Calculated properties

* TaTiW2 (P4/mmm, no. 123), 1 + 1 superlattice: TM R(589 nm) 47.95 %, optical constant n at 589 nm 2.839, imaginary refractive index (589 nm) 2.660, optical constant n at 193 nm 1.054, imaginary refractive index (193 nm) 2.998
* Zr2Mn2GaGeC2 (P-6m2, no. 187), 1 + 1 superlattice: PET-OMat-S (machine-learned potential) E_form -0.38 eV/atom
* Ca2Pb2AsP (P4mm): HSE06 D(E) averaged from about 0.4 eV below to about 0.4 eV above EF 0.196 states/eV per atom, modulus of rigidity (Hill average) 22.75 GPa, Young's modulus (Voigt–Reuss–Hill average) 57.91 GPa, C11 74.03 GPa, C12 47.64 GPa, C13 19.00 GPa
* Pt4CuAl3 (Pmmm, no. 47): PBEsol E_form -0.84 eV/atom
* stannite copper cadmium germanium sulfide: HSE06 calculated band gap 1.72 eV [experimental value: Cu2CdGeS4 (orthorhombic, Pmn21): band gap = 2.05 eV]
* AgAlS2 (P3m1): PET-OMat-S (machine-learned potential) V/N 18.7 A^3/atom [experimental value: volume = 18.14 Å³/atom (diffraction)]
* In2BiAs (P-4m2, no. 115): PBEsol E_form -0.03 eV/atom
* CrMoO4 (R3m, no. 160), 1 + 1 superlattice: rev-vdW-DF2 V/N 10.6 A^3/atom